When ZrPtPd2 (P4/mmm) is calculated with LDA, the V/N is 15.3 Å³/atom. We ran HSE06 on zinc blende gallium(III) nitride (F-43m) (biaxially strained by -3% in the (110) plane) and found that its computed smallest direct gap is 3.126 eV. As measured, unstrained GaN (zincblende, F-43m) has a band gap of 3.3 eV (0 K). When LiLa2CuO2Se2 (P-4m2) is calculated with PBEsol+D3(BJ), the bulk modulus K is 87 GPa. When SnGe12Si3 (P3m1) is calculated with HSE06, the V/N is 23.0 Å³/atom. We ran PET-OMat-S (machine-learned potential) on RbKSe (P4/nmm) (remark: without LO-TO splitting) and found that its ω_max(Γ) is 145 cm-1. When magnesium telluride (F-43m) is calculated with HSE12, the computed energy gap is 3.52 eV. In the lab, it shows a band gap of 3.6 eV. When Zr2WRh (P4/mmm) is calculated with OFR2, the formation energy is -0.36 eV per atom. When Cs3La2ScS6 (Cm) is calculated with GGA-PBEsol (remark: doubtful), the electron effective mass is 0.69 mₑ. When ScPt8 (I4/mmm) is calculated with SevenNet-0 (machine-learned potential), the formation energy is -0.45 eV per atom. When Cd4Pd2GaAl (P-6m2) is calculated with LAK, the near-Fermi-level density of states (DOS, window half-width ≈ 0.2 eV) is 0.212 states/eV per atom. We ran r²SCAN on manganese metal (R-3m) (under an applied pressure of 10 GPa) (remark: without LO-TO splitting) and found that its ω_max(Γ) is 308 cm-1. We ran GGA-PBEsol on BaTiO3 (P21/m) and found that its V/N is 17.5 Å³/atom. When BaTiO3 (R3m) is measured, the volume is 12.85 Å³/atom (diffraction).